As measured, Au (Fm-3m) has a volume of 16.88 Å³/atom (293 K, diffraction). Within PBE, fcc gold is found to have a volume of 18 Å³/atom.